Calculated properties

- Mo₂W₃ (space group C2/m), (110) face, 8.4 Å thick film: PBE workfunction 4.19 eV
- Co₂CuTa (space group P3m1), (112̄0) face, 5.3 Å thick film: r²SCAN workfunction 4.38 eV
- AgCuAl2 (space group P-6m2), (11-20) surface, 5.7 Å film: PBE workfunction 4.23 eV
- PdSe2 (space group Pa-3), (100) surface, 6.2 Å film: PBE workfunction 5.12 eV; vs experimental value: PdSe2 (puckered pentagonal layered, Pbca): work function 4.88 eV (film, 20 layers, Kelvin probe force microscopy)